First-principles data

Crystal; Space group; Method; Result; measured
Ca6PbO8; Fm-3m; HSE06; "calculated smallest direct gap 3.45 eV; calculated E_g (with SOC) 3.36 eV; calculated spin-orbit-corrected direct band-gap energy 3.46 eV"; -
Ag6SbAsS6; R3; HSE06; "calculated smallest direct gap 2.45 eV; calculated E_g (with SOC) 1.78 eV; calculated spin-orbit-corrected direct band-gap energy 2.36 eV"; -
Na2Li2OsO6; P-31m; r2SCAN; "calculated smallest direct gap 1.71 eV; calculated E_g (with SOC) 1.50 eV"; -
KTl2I3; Immm; HSE06; "calculated smallest direct gap 3.38 eV; calculated E_g (with SOC) 2.87 eV; calculated spin-orbit-corrected direct band-gap energy 2.87 eV"; -
lanthanum yttrium sulfide (LaYS3); P21/m; HSE06; "calculated smallest direct gap 1.54 eV; calculated E_g (with SOC) 1.53 eV"; band gap = 2.0 eV (at an unstated temperature)
LiLa2VO6; P-1; HSE06; "calculated smallest direct gap 4.48 eV; calculated E_g (with SOC) 4.46 eV"; -
Cs2AsS5; P-1; HSE06; "calculated smallest direct gap 3.02 eV; calculated E_g (with SOC) 2.85 eV"; -
PdTeBrCl; P-1; HSE06; "calculated smallest direct gap 1.73 eV; calculated E_g (with SOC) 1.44 eV; calculated spin-orbit-corrected direct band-gap energy 1.68 eV"; -